First-principles data

Formula, Symmetry, Case, Functional, Remark, Result, lab value
Ni3Fe, I4/mmm, -, r2SCAN, -, C12 170.6 GPa; C13 167.6 GPa; C33 296.4 GPa; C44 131.3 GPa; maximum local spin moment 3.135 μB; VRH Poisson's ratio 0.298, "Ni3Fe (Pm-3m): ordered moment 3 μB (for Fe, ordered alloy, approximate value, neutron scattering)"
WCoSi (tungsten cobalt silicide), "F-43m, no. 216", -, LDA, -, formation energy from the elements -0.16 eV per atom, -
BaLaZnNbO6, "P1, no. 1", -, MACE-MPA-0 (machine-learned potential), -, bulk modulus K 118 GPa, -
Ti3Sb, Pm-3n, -1.6% biaxial strain in the (001) plane, r2SCAN, -, volume per atom 17.3 Å^3/atom, unstrained Ti3Sb (Pm-3n): volume 17.76 Å³/atom (diffraction)
intermetallic Ti6W5Rh, "Immm, no. 71", -, HSE06, -, calculated bandgap energy 0.00 eV, -
C10H6S2, P-1, at 0.5 GPa, rVV10, -, calculated bandgap energy 2.24 eV, -
PbCdSe2 (lead cadmium selenide), "P3m1, no. 156", at a pressure of 8 GPa, HSE06, -, volume per atom 28.7 Å^3/atom, -
UReB3 (uranium rhenium boride), "P63/mmc, no. 194", +1.6% uniaxial strain parallel to [11-20], optB86b-vdW, -, density of electronic states g(E) within roughly 0.2 eV on either side of the Fermi level 0.755 states/eV per atom; energy relative to the unstrained structure 4.526 meV/atom; uniaxial stress (tension positive) 7.898 GPa, -
LiScPb2O6, P-31m, -, r2SCAN, -, volume per atom 12.7 Å^3/atom, -
RaMoF6, R-3m, -, r2SCAN, -, volume per atom 15.7 Å^3/atom, -
CaCoCuSi2, I-4m2, -, HSE06, -, VRH Poisson's ratio 0.271; isotropic aggregate V_P 6.399 km/s; transverse sound velocity v_t of the polycrystalline aggregate 3.586 km/s; Debye temperature from elastic constants 477.6 K, -
WVTe4 (tungsten vanadium telluride), "Cmm2, no. 35", -, HSE06, doubtful: it includes the strain energy of another functional's geometry, formation energy from the elements -0.21 eV per atom, -
Al2SSe2, "I41md, no. 109", at a pressure of 2 GPa, SCAN, -, strong optical absorption onset E_onset at 10 μm⁻¹ 4.571 eV; 589 nm reflectivity 15.91 %; real part of the complex refractive index at 589 nm 2.327; k (589 nm) 0.000; real part of the complex refractive index at 193 nm 2.812; k (193 nm) 2.016, -
In2CS, "I-42d, no. 122", +1.5% uniaxial strain parallel to [110], HSE06, -, strong optical absorption onset E_onset at 10 μm⁻¹ 3.063 eV; 589 nm reflectivity 21.74 %; real part of the complex refractive index at 589 nm 2.736; k (589 nm) 0.164; real part of the complex refractive index at 193 nm 2.214; k (193 nm) 2.107, -
GaYN2 (gallium yttrium nitride), "P-3m1, no. 164", -, r²SCAN+D3(BJ), -, CBM effective mass 0.24 mₑ, -
Hf4WN4, I4/m, +2.4% biaxial strain in the (100) plane, LDA, -, density of electronic states g(E) within roughly 0.2 eV on either side of the Fermi level 0.201 states/eV per atom, -